Calculated properties

Task: estimate the HSE06@PBE result for a 2D sheet of rhombohedral WSSe (R3m, rhombohedral) (2-layer-thick film).
Answer: calculated minimum direct band gap 1.793 eV
When WSSe (alloy, P63/mmc) is measured, the optical gap is 1.77 eV (1 layer, micro-photoluminescence peak).

Q: What does GLLB-SC give for a (11-20)-oriented surface of trigonal BaCd2P2 (P-3m1, trigonal) (slab thickness = 6.7 Å)?
A: The calculated minimum direct band gap is 1.631 eV.
In experiments on bulk BaCd2P2 (P-3m1), the band gap is 1.46 eV (powder, photoluminescence).